Calculated properties

With hybrid DFT (HSE06), we obtain for the (001) CsZnBr3 surface (C2/m, monoclinic) (11.6 Å film) a surface energy γ of 0.05 J/m².

With r2SCAN+D3(BJ)-ATM, we obtain for the As_Se defect in ordered W0.5Mo0.5S1.5Se0.5 (P-3m1, trigonal) (1 in 6) (remark: doubtful) a calculated maximum gap around the Fermi energy of 0.624 eV.

Calculations on the Co_Au defect in NbAu2 (P6/mmm, hexagonal) (1 in 18) with DFT (r2SCAN) yield a unit cell dimension a of 4.629 Å, a c-axis length of 2.740 Å, an average distance from the dopant site to its 11 nearest neighbors of 2.789 Å and a volume change per atom of -1.522 %.

Calculations on MoVSeTe3 (C2/m, monoclinic) with rev-vdW-DF2 (remark: doubtful: it includes the strain energy of another functional's geometry) yield a formation energy from the elements of -0.34 eV per atom.

Calculations on the (001) surface of InI2 (indium(I) tetraiodoindate(III)) (Pnna, orthorhombic) (16.6 Å film) with hybrid DFT (HSE06) yield an avg. NN distance rNN of 2.851 Å, a distance between the top and bottom atomic planes of the slab of 16.05 Å and a min. internuclear distance of 2.726 Å.

With r2SCAN+rVV10, we obtain for ordered Sc0.2In0.6Ga0.2N (R3m, rhombohedral) a directionally averaged hole effective mass (harmonic mean) of 0.570 m0.

With MACE-MPA-0 (machine-learned potential), we obtain for CdGeO3 (cadmium metagermanate) (C2/c, monoclinic) a mean atomic volume of 13.7 Å^3/atom. Experimentally, CdGeO3 (C2/c) has a volume of 12.98 Å³/atom (diffraction).

With hybrid DFT (HSE06), we obtain for the (110) Na4GaI5 surface (C2/m, monoclinic) (8.6 Å film) an avg. NN distance rNN of 3.028 Å, a distance between the top and bottom atomic planes of the slab of 7.943 Å and a min. internuclear distance of 2.940 Å.

With DFT (r2SCAN), we obtain for the (010) VCoGe surface (Pnma, orthorhombic) (5.5 Å film) (remark: doubtful) a density of states within about 0.2 eV of the Fermi energy of 0.623 states/eV per atom, a spin polarization near EF of -5.05 % and a largest on-site spin moment of 1.721 Bohr magnetons.

With HISS, we obtain for the Ga_Al defect (next to 12 Ti) in Ti8Al3 (C2/m, monoclinic) (1 in 9) a density of states within about 0.4 eV of the Fermi energy of 0.564 states/eV per atom.

Calculations on PdBiAs (P213) with PET-MAD-S 1.6 (machine-learned potential) yield a B0 of 90 GPa.

Calculations on the V_In^0 defect (site 2 of 4) in ordered In0.875Al0.125Sb (Amm2, orthorhombic) (32-atom cell, from the pure elements) with r2SCAN+D3(BJ) yield an E_form of 2.65 eV.